RuFe [Pm-3m] | DFT-r2SCAN | DOS near EF (about ±0.2 eV) 1.072 states/eV per atom | mean carrier speed at the Fermi energy 3.121 10⁵ m/s | spin polarization near the Fermi level 69.63 % | largest local spin magnetic moment μ_spin 3.191 μ_B
trigonal PbSiGe2 [P3m1], (0001) plane strained biaxially by +0.75% | DFT-r2SCAN | theoretical E_gap 0.00 eV
SnTiSi2O8 [Cmmm] | DFT-PBE (remark: doubtful) | conduction-band effective mass 1.68 m0
tetragonal Lu6ZnGeC2 [P4/mmm] | DFT-PBEsol | V/N 20.1 Å³/atom
monoclinic WMoS2Se2 [Cm] | GFN1-xTB (tight binding) | theoretical minimum vertical band gap 0.948 eV; vs measured: WMoS2Se2 (alloy, P63/mmc): optical gap 1.74 eV (nanostructure, UV-Vis absorbance)
triclinic TaNb2W3 [P1] | DFT-r2SCAN | density 15.09 g/cm³ | ⟨dNN⟩ 2.752 angstrom | unit-cell edge length a 5.595 angstrom | b-axis lattice constant 5.596 angstrom | cell parameter along the c axis 7.043 angstrom
paraelectric lithium metaniobate | DFT-PBEsol | unit-cell edge length a 5.183 angstrom | cell parameter along the c axis 13.65 angstrom | density 4.638 g/cm³ | ⟨dNN⟩ 1.970 angstrom | shortest bond length from Li to its first coordination sphere 1.967 angstrom | first-shell Li bond distance (max.) 1.967 angstrom; vs measured: a = 5.138, c = 13.499 Å (diffraction); LiNbO3 (trigonal, R3c): density 4.64 g/cm³ (X-ray density)
orthorhombic KLaHf2O6 [Amm2], pressurized to 8 GPa | revTPSS | theoretical minimum vertical band gap 3.755 eV
pyrochlore lanthanum dititanate [Fd-3m], (110) plane strained biaxially by +3% | DFT-r2SCAN | V/N 13.4 Å³/atom; vs measured: unstrained La2Ti2O7 (P21): volume 12.65 Å³/atom (diffraction)
trigonal MgCd2SnO4 [P3m1] | PBEsol+U | DOS near EF (about ±0.2 eV) 0.078 states/eV per atom
In5As2Sb3 [R3m] | PET-OMat-S (machine-learned potential) | bulk modulus 40 GPa
rhombohedral ZrSeTe [R3m] | DFT-PBE (remark: doubtful) | DOS near EF (about ±0.2 eV) 0.291 states/eV per atom
monoclinic Sc3Ga2AlN6 [Cm] | DFT-PBEsol | V/N 12.4 Å³/atom
Ti2PtPdSi4 [Pm], at 10 GPa | MACE-MPA-0 (machine-learned potential) | V/N 13.7 Å³/atom
InGa2As3 [I-4m2], +1.6% biaxial strain in the (001) plane, other dimensions held | DFT-PBEsol | theoretical E_gap 0.00 eV
RbMn4VO7 [Cmc21] | PBE+U | largest local spin magnetic moment μ_spin 4.510 μ_B